Calculated properties

Q: What does GW (G₀W₀@PBE) give for Na2H2SbCl (Pm)?
A: The calculated band gap is 1.59 eV.

Q: What does HSE06@PBE give for NbAlPb2O6 (P4/mmm) (+1% (001) biaxial strain)?
A: The calculated band gap is 2.40 eV.

Q: What does DFT (LDA) give for ordered Nb0.25Ta0.75Si (Pmmm) (pressure: 20 GPa)?
A: The calculated band gap is 0.00 eV.

Task: estimate the DFT-HSE06 result for SnPbSeTe (R3m) (-3.6% (0001) biaxial strain).
Answer: calculated band gap 0.00 eV

Task: estimate the DFT-PBE result for Nb3Te4 (P63/m) (-2% axial strain in the [1-100] direction).
Answer: calculated band gap 0.00 eV
In experiments on unstrained Nb3Te4 (Nb3Te4 type, P63/m), the band gap is 0 eV (a metal, no gap).

Task: estimate the DFT-r2SCAN result for 2H-WTe2 (P63/mmc).
Answer: calculated band gap 0.90 eV
Experiment gives WTe2 (1T' monolayer, Pmn21) a band gap of 0.06 eV (monolayer, film, ARPES).

Q: What does rVV10 give for Ag3Ca3AsP2 (P-62c)?
A: The calculated band gap is 0.00 eV.

Task: estimate the HSE06@PBE result for NbAlO4 (Cmmm) (+1.6% (010) biaxial strain).
Answer: calculated band gap 3.42 eV

Q: What does PW91 give for CrCuK4S4 (I222) (+1% (001) biaxial strain)?
A: The calculated band gap is 0.00 eV.

Task: estimate the HSE06@PBE result for MgSiO3 (R32) (+1.2% axial strain in the [1-100] direction).
Answer: calculated band gap 6.69 eV
Experimentally, unstrained MgSiO3 (enstatite, Pbca) has a band gap of 8.8 eV (300 K, normal-incidence specular reflectance).

Q: What does WC give for B1 ZnO (+0.8% (001) biaxial strain)?
A: The calculated band gap is 0.79 eV.
When unstrained ZnO (hexagonal) is measured, the band gap is 3.2 eV (300 K, direct).

Task: estimate the DFT-PBE result for NaRbSe (F-43m).
Answer: calculated band gap 1.79 eV

Task: estimate the DFT (LDA) result for PtPdNi2Ge4 (Pm) (+3% shear strain between [100] and [010]).
Answer: calculated band gap 0.00 eV

Task: estimate the PBE0@PBE result for SSeI4 (Cmmm) (pressure: 2 GPa).
Answer: calculated band gap 1.64 eV

Task: estimate the PBE0@PBE result for β-PtI2 (+1.5% shear deformation between [100] and [010]).
Answer: calculated band gap 2.40 eV

Q: What does optB86b-vdW give for Sn4Mn6LuGe2 (P6/mmm)?
A: The calculated band gap is 0.00 eV.